{"compound": "C11b NbSi2", "space_group": "I4/mmm", "system": "-0.5% biaxial strain in the (001) plane", "method": "PBE", "DOS near EF (about ±0.2 eV) [states/eV per atom]": 0.314, "average electron speed at the Fermi level [10⁵ m/s]": 6.642, "E_strain [meV atom⁻¹]": 0.947, "average in-plane normal stress (+ tensile, − compressive) [GPa]": -1.835}
{"compound": "TaMoO4", "system": "two-dimensional (2D) nanosheet, biaxially strained in plane by -0.75%", "method": "PBEsol", "DOS near EF (about ±0.2 eV) [states/eV per atom]": 0.310, "E_strain [meV atom⁻¹]": 2.942, "average in-plane stress (tensile positive) [N/m]": -2.479}
{"compound": "C15 NaPt2", "space_group": "Fd-3m, no. 227", "system": "under 2.5 GPa", "method": "PBE", "DOS near EF (about ±0.2 eV) [states/eV per atom]": 0.395}
{"compound": "Ag3Cd", "space_group": "Pnnm, no. 58", "system": "under biaxial strain of +1% in the (100) plane", "method": "r2SCAN", "DOS near EF (about ±0.2 eV) [states/eV per atom]": 0.262}
{"compound": "Hf4ZrN5", "space_group": "R-3m, no. 166", "system": "under 9 GPa", "method": "PBEsol", "DOS near EF (about ±0.2 eV) [states/eV per atom]": 0.292}
{"compound": "Pt2CoNi", "space_group": "I-4m2", "method": "PBEsol", "DOS near EF (about ±0.2 eV) [states/eV per atom]": 1.210, "average electron speed at the Fermi level [10⁵ m/s]": 2.852, "spin polarization near the Fermi level [%]": -52.37, "maximum site-projected spin moment [μ_B]": 1.826, "free-carrier plasma energy averaged over all directions [eV]": 5.330, "free-carrier plasma energy in the ab plane [eV]": 5.526}
{"compound": "KGdIr2S6", "space_group": "P4/mmm", "method": "PBE", "DOS near EF (about ±0.2 eV) [states/eV per atom]": 0.861, "spin polarization near the Fermi level [%]": 2.62}
{"compound": "PbCuTiO4", "space_group": "I4mm", "method": "rev-vdW-DF2", "DOS near EF (about ±0.2 eV) [states/eV per atom]": 0.126}
{"compound": "WC-type MoN", "space_group": "P-6m2", "method": "PW91", "DOS near EF (about ±0.2 eV) [states/eV per atom]": 0.563, "average electron speed at the Fermi level [10⁵ m/s]": 6.073}
{"compound": "TiVCSi", "space_group": "R3m, no. 160", "system": "under 6 GPa", "method": "rev-vdW-DF2", "DOS near EF (about ±0.2 eV) [states/eV per atom]": 0.786, "average electron speed at the Fermi level [10⁵ m/s]": 2.832}
{"compound": "Cu2NF", "space_group": "P-4m2, no. 115", "system": "under 5 GPa", "method": "PBEsol", "DOS near EF (about ±0.2 eV) [states/eV per atom]": 0.309, "average electron speed at the Fermi level [10⁵ m/s]": 3.623}
{"compound": "VSe2", "space_group": "P-3m1", "method": "PBE", "remark": "not the ground state", "DOS near EF (about ±0.2 eV) [states/eV per atom]": 0.716, "average electron speed at the Fermi level [10⁵ m/s]": 3.258, "spin polarization near the Fermi level [%]": 0.69, "maximum site-projected spin moment [μ_B]": 0.287}
{"compound": "SiC", "space_group": "P3m1, no. 156", "method": "LDA", "DOS near EF (about ±0.2 eV) [states/eV per atom]": 0.263}
{"compound": "Sr2RuSnO6", "space_group": "C2/m", "system": "+3% uniaxial strain along [001], other dimensions held", "method": "PBE", "DOS near EF (about ±0.2 eV) [states/eV per atom]": 0.505, "spin polarization near the Fermi level [%]": -99.79, "maximum site-projected spin moment [μ_B]": 1.404, "applied uniaxial stress (σ > 0 for tension) [GPa]": 7.391}
{"compound": "L10 FePt", "method": "PBE", "DOS near EF (about ±0.2 eV) [states/eV per atom]": 0.631, "average electron speed at the Fermi level [10⁵ m/s]": 5.283, "spin polarization near the Fermi level [%]": -37.48, "maximum site-projected spin moment [μ_B]": 2.939, "experiment": "ordered moment = 2.8 μB (for Fe, by neutron diffraction, on a bulk sample)"}
{"compound": "LaAgZn", "space_group": "P-6m2, no. 187", "system": "fixed LaAgCu cell", "method": "LDA", "DOS near EF (about ±0.2 eV) [states/eV per atom]": 0.876, "average electron speed at the Fermi level [10⁵ m/s]": 3.831}